First-principles data

When V₃O₁₀As (P4̄m2, tetragonal) is calculated with r²SCAN+rVV10, the elastic shear modulus is 40.4 GPa, the Young's modulus of elasticity is 101 GPa, the negative ratio of transverse to axial strain is 0.25, the calculated density is 3.73 g/cm3, the bulk modulus under hydrostatic loading is 46.5 GPa and the universal anisotropy factor AU is 2.9.
When Pd5Sn (Cmmm) is calculated with r2SCAN, the elastic shear modulus is 49.1 GPa, the Young's modulus of elasticity is 135 GPa, the negative ratio of transverse to axial strain is 0.37, the calculated density is 11.5 g/cm3, the bulk modulus under hydrostatic loading is 172 GPa and the universal anisotropy factor AU is 1.3.
When PbCdYb (P6̄2m, hexagonal) is calculated with r2SCAN, the elastic shear modulus is 22.4 GPa, the Young's modulus of elasticity is 58.1 GPa, the negative ratio of transverse to axial strain is 0.30, the calculated density is 10.1 g/cm3, the bulk modulus under hydrostatic loading is 47.8 GPa and the universal anisotropy factor AU is 0.22.
When ZrP₂O₆F₂ (P3̄m1, trigonal) is calculated with r²SCAN+rVV10, the elastic shear modulus is 31.7 GPa, the Young's modulus of elasticity is 74.2 GPa, the negative ratio of transverse to axial strain is 0.17, the calculated density is 3.24 g/cm3, the bulk modulus under hydrostatic loading is 16.5 GPa and the universal anisotropy factor AU is 7.4.
When ZnFe4F12 (C2/m) is calculated with r²SCAN+U, the elastic shear modulus is 38.5 GPa, the Young's modulus of elasticity is 97.0 GPa, the negative ratio of transverse to axial strain is 0.26, the calculated density is 3.83 g/cm3, the bulk modulus under hydrostatic loading is 65.3 GPa and the universal anisotropy factor AU is 0.74.
We ran r2SCAN on ordered FeGa₀.₂₅Al₀.₇₅ (Pmmm, orthorhombic) and found that its elastic shear modulus is 81.1 GPa, its Young's modulus of elasticity is 204 GPa, its negative ratio of transverse to axial strain is 0.26, its calculated density is 6.08 g/cm3, its bulk modulus under hydrostatic loading is 141 GPa and its universal anisotropy factor AU is 1.9.
We ran r2SCAN on La3Co2In3 (C2/m) and found that its elastic shear modulus is 20.8 GPa, its Young's modulus of elasticity is 55.8 GPa, its negative ratio of transverse to axial strain is 0.34, its calculated density is 7.49 g/cm3, its bulk modulus under hydrostatic loading is 53.8 GPa and its universal anisotropy factor AU is 15.
Experimentally, MnTe (F-43m) has a Young's modulus of 34 GPa (film, nanoindentation on the). Experimentally, MnTe (P63/mmc) has a bulk modulus of 54 GPa. Experimentally, MnTe (hexagonal, P63/mmc) has a density of 6 g/cm³ (298 K). We ran r²SCAN+rVV10 on NaCl-type MnTe and found that its elastic shear modulus is 35.5 GPa, its Young's modulus of elasticity is 88.4 GPa, its negative ratio of transverse to axial strain is 0.25, its calculated density is 6.24 g/cm3, its bulk modulus under hydrostatic loading is 58.2 GPa and its universal anisotropy factor AU is 0.16.
We ran r2SCAN on AlPt₂SrSi (P4/nmm, tetragonal) and found that its elastic shear modulus is 34.5 GPa, its Young's modulus of elasticity is 94.1 GPa, its negative ratio of transverse to axial strain is 0.37, its calculated density is 9.33 g/cm3, its bulk modulus under hydrostatic loading is 116 GPa and its universal anisotropy factor AU is 1.3.
We ran r2SCAN on Nb₇SrO₉ (P4/mmm, tetragonal) and found that its elastic shear modulus is 126 GPa, its Young's modulus of elasticity is 316 GPa, its negative ratio of transverse to axial strain is 0.26, its calculated density is 6.77 g/cm3, its bulk modulus under hydrostatic loading is 214 GPa and its universal anisotropy factor AU is 0.50.
When Ti4Mn (I4/m) is calculated with r2SCAN, the elastic shear modulus is 46.5 GPa, the Young's modulus of elasticity is 125 GPa, the negative ratio of transverse to axial strain is 0.34, the calculated density is 5.25 g/cm3, the bulk modulus under hydrostatic loading is 130 GPa and the universal anisotropy factor AU is 1.7.
We ran r²SCAN+U on Mn₂Ca₂O₇ (P1̄, triclinic) and found that its elastic shear modulus is 41.2 GPa, its Young's modulus of elasticity is 105 GPa, its negative ratio of transverse to axial strain is 0.28, its calculated density is 3.58 g/cm3, its bulk modulus under hydrostatic loading is 70.1 GPa and its universal anisotropy factor AU is 1.5.
When Pt₂ThB₂C (I4/mmm, tetragonal) is calculated with r2SCAN, the elastic shear modulus is 101 GPa, the Young's modulus of elasticity is 264 GPa, the negative ratio of transverse to axial strain is 0.31, the calculated density is 13.6 g/cm3, the bulk modulus under hydrostatic loading is 230 GPa and the universal anisotropy factor AU is 0.61.
We ran r2SCAN on Y2Au2In (P4/mbm) and found that its elastic shear modulus is 35.6 GPa, its Young's modulus of elasticity is 94.3 GPa, its negative ratio of transverse to axial strain is 0.32, its calculated density is 9.74 g/cm3, its bulk modulus under hydrostatic loading is 89.1 GPa and its universal anisotropy factor AU is 0.44.
We ran r²SCAN+rVV10 on La₄N (Pm3̄m, cubic) and found that its elastic shear modulus is 27.2 GPa, its Young's modulus of elasticity is 68.5 GPa, its negative ratio of transverse to axial strain is 0.26, its calculated density is 6.65 g/cm3, its bulk modulus under hydrostatic loading is 47.3 GPa and its universal anisotropy factor AU is 0.02.
When MnAu5Al (P4/mmm) is calculated with r2SCAN, the elastic shear modulus is 28.8 GPa, the Young's modulus of elasticity is 80.4 GPa, the negative ratio of transverse to axial strain is 0.40, the calculated density is 14.3 g/cm3, the bulk modulus under hydrostatic loading is 129 GPa and the universal anisotropy factor AU is 0.92.
When In₅PtPd₄ (P4/mmm, tetragonal) is calculated with r2SCAN, the elastic shear modulus is 31.9 GPa, the Young's modulus of elasticity is 88.9 GPa, the negative ratio of transverse to axial strain is 0.39, the calculated density is 11.3 g/cm3, the bulk modulus under hydrostatic loading is 139 GPa and the universal anisotropy factor AU is 2.7.
Experimentally, AgTmTe2 (trigonal, CuScS2 type, P3m1) has a density of 7.93 g/cm³ (X-ray). When AgTmTe₂ (P3̄m1, trigonal) is calculated with r²SCAN+rVV10, the elastic shear modulus is 22.2 GPa, the Young's modulus of elasticity is 58.8 GPa, the negative ratio of transverse to axial strain is 0.33, the calculated density is 7.99 g/cm3, the bulk modulus under hydrostatic loading is 56.8 GPa and the universal anisotropy factor AU is 0.33.
When AlVTi₂ (P4/mmm, tetragonal) is calculated with r2SCAN, the elastic shear modulus is 50.6 GPa, the Young's modulus of elasticity is 134 GPa, the negative ratio of transverse to axial strain is 0.32, the calculated density is 4.53 g/cm3, the bulk modulus under hydrostatic loading is 126 GPa and the universal anisotropy factor AU is 2.5.
We ran r2SCAN on SnHgCuAgS₄ (I4̄, tetragonal) and found that its elastic shear modulus is 18.8 GPa, its Young's modulus of elasticity is 51.4 GPa, its negative ratio of transverse to axial strain is 0.37, its calculated density is 5.60 g/cm3, its bulk modulus under hydrostatic loading is 63.8 GPa and its universal anisotropy factor AU is 1.0.
When Zr₂FeLaN₄ (Cmcm, orthorhombic) is calculated with r2SCAN, the elastic shear modulus is 107 GPa, the Young's modulus of elasticity is 273 GPa, the negative ratio of transverse to axial strain is 0.27, the calculated density is 6.97 g/cm3, the bulk modulus under hydrostatic loading is 197 GPa and the universal anisotropy factor AU is 0.07.
We ran r²SCAN+rVV10 on Sn₂O₃ (R3̄, rhombohedral) and found that its elastic shear modulus is 23.6 GPa, its Young's modulus of elasticity is 59.0 GPa, its negative ratio of transverse to axial strain is 0.25, its calculated density is 5.64 g/cm3, its bulk modulus under hydrostatic loading is 23.5 GPa and its universal anisotropy factor AU is 6.6.
When RhTaP (Pnma, orthorhombic) is calculated with r2SCAN, the elastic shear modulus is 81.6 GPa, the Young's modulus of elasticity is 222 GPa, the negative ratio of transverse to axial strain is 0.36, the calculated density is 12.4 g/cm3, the bulk modulus under hydrostatic loading is 258 GPa and the universal anisotropy factor AU is 0.75.
When AuHf₂C (P6₃/mmc, hexagonal) is calculated with r2SCAN, the elastic shear modulus is 63.9 GPa, the Young's modulus of elasticity is 170 GPa, the negative ratio of transverse to axial strain is 0.33, the calculated density is 14.3 g/cm3, the bulk modulus under hydrostatic loading is 169 GPa and the universal anisotropy factor AU is 0.76.